Calculated properties

Calculations on Ga7Sb5As2 in R3m, no. 160 with PET-OMAD-S+D3(BJ) (machine-learned potential) yield a volume of 26 Å³ per atom. Calculations on the strontium yttrium sulfide Sr2YS3 in P-3m1, no. 164 with PET-OMat-S (machine-learned potential) yield a volume of 25 Å³ per atom. With DFT-r2SCAN, we obtain for the copper silver aluminum sulfide Cu2AgAlS4 in I-42m, no. 121 a volume of 19 Å³ per atom. With r²SCAN+D4, we obtain for SrCu2O2 in I41/amd (+2% uniaxial strain along [001]) a volume of 14 Å³ per atom. With DFT (LDA), we obtain for the lithium yttrium aluminum oxide Li2YAlO4 in I-42m, no. 121 a volume of 10 Å³ per atom. With DFT-PBEsol, we obtain for HgAl2Te4 in P-42m a volume of 32 Å³ per atom. With DFT-PBEsol, we obtain for SrC6 in R-3m a volume of 11 Å³ per atom. With MACE-MPA-0 (machine-learned potential), we obtain for the mercury zinc telluride HgZnTe2 in R3m, no. 160 a volume of 33 Å³ per atom. When unstrained PtS (P42/mmc) is measured, the volume is 18.36 Å³/atom (diffraction). With DFT-r2SCAN, we obtain for cooperite (platinum(II) sulfide) (biaxial ε∥ = -4.5%, (100) plane) a volume of 18 Å³ per atom. With DFT-r2SCAN, we obtain for intermetallic Nb3Pd in Cmmm, no. 65 a volume of 17 Å³ per atom. Calculations on Zn4S2SeTe in I-42m, no. 121 with Stillinger-Weber (force field) yield a volume of 23 Å³ per atom. Calculations on the zirconium titanium carbide ZrTiC2 in P4/mmm, no. 123 with DFT-HSE06 yield a volume of 12 Å³ per atom. With DFT (LDA), we obtain for Cd2AsI in I-42d, no. 122 (at 1 GPa) a volume of 31 Å³ per atom. With DFT-PBEsol, we obtain for the indium gallium aluminum nitride InGa2Al2N5 in R3m, no. 160 a volume of 12 Å³ per atom. Calculations on the hafnium aluminum boride Hf3Al2B4 in R32, no. 155 (uniaxial strain ε = -1.6% along [1-100]) with DFT-PBEsol yield a volume of 12 Å³ per atom. In the lab, unstrained BP (F-43m) shows a volume of 11.68 Å³/atom (diffraction). With GFN1-xTB (tight binding), we obtain for c-boron phosphide (biaxial ε∥ = -1.2%, (111) plane) a volume of 12 Å³ per atom.